Computed values

[PBEsol+D3] In₂SnS (I4̄2d), uniaxial [110] strain of +2.25%: mean atomic volume = 29.8 Å³ per atom
[vdW-DF3-opt2] CsCu₃O₂ (P3̄m1): mean atomic volume = 20.2 Å³ per atom; vs measured: volume = 21.65 Å³/atom (diffraction)
[DFT-LDA] Nb₄InC₂Te (P6̄m2) (remark: doubtful: it includes the strain energy of another functional's geometry): heat of formation = -0.48 eV atom⁻¹
[DFT (PBEsol)] SrNiLiGa (R3m): mean atomic volume = 20.3 Å³ per atom
[HSE06 hybrid DFT] BaMgSe₂O₆ (R3̄): softest optical mode frequency at q = 0 (negative if unstable) = 48.72 cm-1
[DFT (PBEsol)] Rb₂CrH₅ (P4/mmm) (remark: not the ground state): elastic modulus C44 = 15.33 GPa, maximum local spin moment = 2.269 Bohr magnetons, VRH Poisson's ratio = 0.219, polycrystalline longitudinal sound velocity = 3.830 km/s, transverse wave speed c_T in a polycrystalline solid = 2.297 km/s, θ_D from elastic constants = 291.6 K
[HSE06 hybrid DFT] Sn₃Pb₅O₁₂ (P1): theoretical energy band gap = 1.69 eV
[PET-OMat-S (machine-learned potential)] BaSc₂Zn₂ (Cmmm): bulk modulus B = 25 GPa